{"compound": "Lu-Ni-Bi compound Lu5Ni2Bi", "space_group": "I4/mcm", "method": "r²SCAN", "magnetic moment [μB per atom]": 0.00}
{"compound": "BaAl2O(BO3)2", "space_group": "R32", "method": "r²SCAN", "magnetic moment [μB per atom]": 0.00}
{"compound": "molybdenum cobalt carbide (Mo3Co3C)", "space_group": "Fd-3m", "method": "r²SCAN", "magnetic moment [μB per atom]": 0.83}
{"compound": "L21 Au2MnAl", "method": "r²SCAN", "magnetic moment [μB per atom]": 1.03, "expt.": "saturation moment per atom = 0.775 μB"}
{"compound": "Mn-Fe-Al compound Mn3FeAl4", "space_group": "P4/mmm", "method": "r²SCAN", "magnetic moment [μB per atom]": 0.07}
{"compound": "Hf-Sn compound HfSn2", "space_group": "P6222", "method": "r²SCAN", "magnetic moment [μB per atom]": 0.00}
{"compound": "Zn2TiON2", "space_group": "P21", "method": "r²SCAN", "magnetic moment [μB per atom]": 0.00}
{"compound": "Cs2V3O8", "space_group": "P4bm", "method": "r²SCAN+U", "remark": "the magnetic order is undecided", "magnetic moment [μB per atom]": 0.08}
{"compound": "Sr8Y4CuW3O24", "space_group": "I4/mmm", "method": "r²SCAN+U+rVV10", "magnetic moment [μB per atom]": 0.00}
{"compound": "AlGeTe", "space_group": "R-3m", "method": "r²SCAN+rVV10", "magnetic moment [μB per atom]": 0.00}
{"compound": "titanium niobium carbide (Ti2Nb2C3)", "space_group": "C2/m", "method": "r²SCAN", "magnetic moment [μB per atom]": 0.00}
{"compound": "indium vanadium oxide (In3VO6)", "space_group": "Ia-3", "method": "r²SCAN+U", "magnetic moment [μB per atom]": 0.00}
{"compound": "lithium pyrosilicate", "space_group": "P-421m", "method": "r²SCAN", "magnetic moment [μB per atom]": 0.00}
{"compound": "Ca-La-Ni compound CaLaNi", "space_group": "Cmcm", "method": "r²SCAN", "magnetic moment [μB per atom]": 0.00}
{"compound": "filled skutterudite PrFe4As12", "method": "r²SCAN", "remark": "4f moments left out; the magnetic order is undecided", "magnetic moment [μB per atom]": 0.06, "expt.": "net moment = 0.135 μB/atom (in a field of 5.5 T, at 2 K, by magnetisation, on a single crystal)"}
{"compound": "MnIr5", "space_group": "C2/m", "method": "r²SCAN", "magnetic moment [μB per atom]": 0.00}
{"compound": "nickel germanide (Ni5Ge2)", "space_group": "P63cm", "method": "r²SCAN", "magnetic moment [μB per atom]": 0.00}
{"compound": "calcium thioaluminate", "space_group": "Fddd", "method": "r²SCAN", "magnetic moment [μB per atom]": 0.00}
{"compound": "cesium lithium antimonide (Cs2LiSb)", "space_group": "Cmcm", "method": "r²SCAN+rVV10", "magnetic moment [μB per atom]": 0.00}
{"compound": "Fe6Ge2B", "space_group": "P-62m", "method": "r²SCAN", "magnetic moment [μB per atom]": 1.52}
{"compound": "Ti4AlN2", "space_group": "Cmcm", "method": "r²SCAN", "magnetic moment [μB per atom]": 0.00}
{"compound": "ScGa(BO3)2", "space_group": "R-3", "method": "r²SCAN", "magnetic moment [μB per atom]": 0.00}
{"compound": "copper iron oxide (CuFeO3)", "space_group": "P212121", "method": "r²SCAN+U+rVV10", "magnetic moment [μB per atom]": 0.00}
{"compound": "ordered ZnTe0.2Se0.8", "space_group": "I-4m2", "method": "r²SCAN+rVV10", "magnetic moment [μB per atom]": 0.00}